Calculated properties

formula, symmetry, experiment, method, V/N [Å³ per atom]
Ni2Si, I4/mmm, Ni2Si (P63/mmc): volume 10.22 Å³/atom (diffraction), r²SCAN, 12.2